MACE-MPA-0 (machine-learned potential) predicts that Fe$_3$Co$_2$Ni$_7$ [Amm2] has an enthalpy of formation of -0.07 eV/atom. HSE06@PBE gives WMoSe3Te [P3m1] (-2.25% uniaxial strain along [1-100]) a computed min. direct gap of 1.726 eV. GGA-PBE gives La$_2$MnFeO$_6$ [Fm$\bar{3}$m] (remark: doubtful) an enthalpy of formation of -2.44 eV/atom. rSCAN predicts that NbN [P63mc] has a density of states within about 0.2 eV of the Fermi energy of 0.266 states/eV per atom and a Fermi velocity averaged over the Fermi surface of 3.317 10⁵ m/s. GGA-PBEsol predicts that HfTiSi$_2$O$_8$ [Pmmm] (-1.5% biaxial strain in the (010) plane) has a computed min. direct gap of 1.494 eV. GGA-PBE gives thallium lead iodide [Pm$\bar{3}$m] a Poisson's ratio (Voigt–Reuss–Hill average) of 0.344. HSE gives a sheet of GaSbTe$_3$ (remark: doubtful: this k-mesh is coarse for a metal) a work function φ of 5.11 eV. HSE06+D3(BJ) predicts that wurtzite BP [P63mc] has a computed energy band gap of 1.70 eV. Experimentally, BP (F-43m) has a band gap of 2.0 eV (300 K). GGA-PBE gives LaMn$_2$Si$_2$ [I4/mmm] (+4.5% uniaxial strain along [110], other dimensions held) a computed energy band gap of 0.00 eV. r²SCAN predicts that ordered Hf$_{0.5}$Ti$_{0.5}$O$_2$ [P$\bar{4}$m2] has a V/N of 10.4 Å3/atom. WC predicts that LiCaSb [P4/nmm] (+3% biaxial strain in the (001) plane) has a lowest Γ-point phonon frequency excluding acoustic modes (imaginary reported as negative) of 80.73 1/cm. rSCAN predicts that Hf2Si4C3Ge3 [P3m1] has a density of states within about 0.4 eV of the Fermi energy of 0.263 states/eV per atom.